Crystal & Space group & System & Functional & Result & observed \\
\hline
Rh3Ga & - & (111) film, about 13 Å thick & HSE06 & density of states within about 0.2 eV of the Fermi energy 0.647 states/eV per atom & - \\
WSTe & Pm & - & HSE06+D3 & m$_{e}$* 0.51 m_e & - \\
intermetallic La$_{12}$Pd$_{25}$PtZn$_{8}$ & Pm-3m & - & r2SCAN & lattice constant a 9.712 angstrom & - \\
BaZnSi & P63/mmc & (11-20) surface, 6.4 Å film & BEEF-vdW & density of states within about 0.2 eV of the Fermi energy 0.581 states/eV per atom & - \\
cadmium zinc oxide (CdZn$_{5}$O$_{6}$) & Cm & N on the O site (N$_{\mathrm{O}}$) (site 5 of 6), dopant: N, 8.33% & r2SCAN & total magnetic moment per cell 1 μB; maximum local spin moment 0.511 μB & - \\
(001) scheelite LuPO$_{4}$ surface & - & 5.5-Å-thick slab & HSE06 & theoretical energy gap 6.41 eV & bulk LuPO4 (I41/amd): optical gap 8.6 eV (host exciton creation energy) \\
(10-10) intermetallic Ti$_{5}$Co surface & P6$_{3}$/mmc & 14.1-Å-thick slab & PBEsol & density of states within about 0.2 eV of the Fermi energy 1.203 states/eV per atom & - \\
barium silver oxide (BaAg$_{2}$O$_{2}$) & I4$_{1}$/amd & - & PBEsol+D3(BJ) & average volume per atom 17.4 Å^3/atom & - \\